{"formula": "Ir₂Sc₃Mg", "sg": "P4/mmm", "case": "calcium substituting for magnesium, 1 out of 4", "xc": "DFT-LDA", "remark": "doubtful: it includes the strain energy of another functional's geometry", "substitution energy [eV]": 0.74}
{"formula": "Al₃Ir₂Ca₂", "sg": "C2/m", "xc": "DFT (PBEsol)", "volume [Å³ per atom]": 19.5}
{"formula": "Sn₂GaAg", "sg": "P4/mmm", "case": "germanium substituting for tin, doped with 25% germanium", "xc": "DFT (PBEsol)", "density of states within about 0.4 eV of the Fermi level [states/eV per atom]": 0.355}
{"formula": "(010) La₆Te₃SeS₂ surface", "sg": "C2/m", "case": "film 19.3 angstroms in thickness", "xc": "HSE06 hybrid DFT", "density of states within about 0.2 eV of the Fermi level [states/eV per atom]": 0.409}
{"formula": "NaH₄AsO₅", "sg": "P2₁/m", "case": "tin substituting for arsenic, 1 out of 4", "xc": "HSE06 hybrid DFT", "theoretical widest gap near the Fermi level [eV]": 2.756, "theoretical gap between filled and empty levels [eV]": 2.699, "net spin moment of the cell [μB]": 1, "largest spin moment on one atom [μB]": 0.870}
{"formula": "SnMnAg₂S₄", "sg": "I4̄2m", "case": "aluminum substituting for tin, 1 out of 4", "xc": "HSE06 hybrid DFT", "substitution energy [eV]": -0.95}
{"formula": "SnSeO5", "sg": "C2/c", "xc": "DFT (PBEsol)", "remark": "doubtful", "hole mass (harmonic mean over directions) [m_e]": 2.800}
{"formula": "Sc6PtBi2", "sg": "P31m", "xc": "optB88-vdW", "density of states within about 0.4 eV of the Fermi level [states/eV per atom]": 1.244}
{"formula": "SbAsO₃", "case": "neutral vacant antimony site in a sheet, 30-atom supercell", "xc": "DFT (PBEsol)", "theoretical widest gap near the Fermi level [eV]": 2.664, "theoretical gap between filled and empty levels [eV]": 0.496}
{"formula": "pyrochlore lutetium digermanate", "measured": "Lu2Ge2O7 (P41212): volume = 12.43 Å³/atom (diffraction)", "xc": "r2SCAN meta-GGA", "volume [Å³ per atom]": 10.8}
{"formula": "Nb₅Ta₃", "sg": "P4/mmm", "case": "neutral vacant niobium site (site 3 of 3), Nb-rich limit, 32-atom supercell", "xc": "MACE-MPA-0 (machine-learned potential)", "formation energy [eV]": 2.70}
{"formula": "HfSTe", "sg": "P3m1", "case": "isolated sheet, N = 3 layers", "xc": "r2SCAN+D3(BJ)", "ionization potential [eV]": 4.78}
{"formula": "K2CuIrH6", "sg": "P-3m1", "case": "(11-20) surface, 5.6 Å film", "xc": "vdW-DF3-opt1", "ionization potential [eV]": 3.46}
{"formula": "WZr₂Hf₂C₅", "sg": "R3m", "xc": "r2SCAN-L", "density of states within about 0.4 eV of the Fermi level [states/eV per atom]": 0.214}
{"formula": "NiAuIn4", "sg": "P4/mmm", "case": "(101) surface, 11.0 Å film", "xc": "DFT (PBEsol)", "work function [eV]": 4.14}
{"formula": "Sn₃CuRh₄La₂", "sg": "P4̄m2", "case": "neutral tin interstitial, relative to the pure elements, supercell of 30 atoms", "xc": "BEEF-vdW", "remark": "doubtful: it includes the strain energy of another functional's geometry", "formation energy [eV]": 0.75}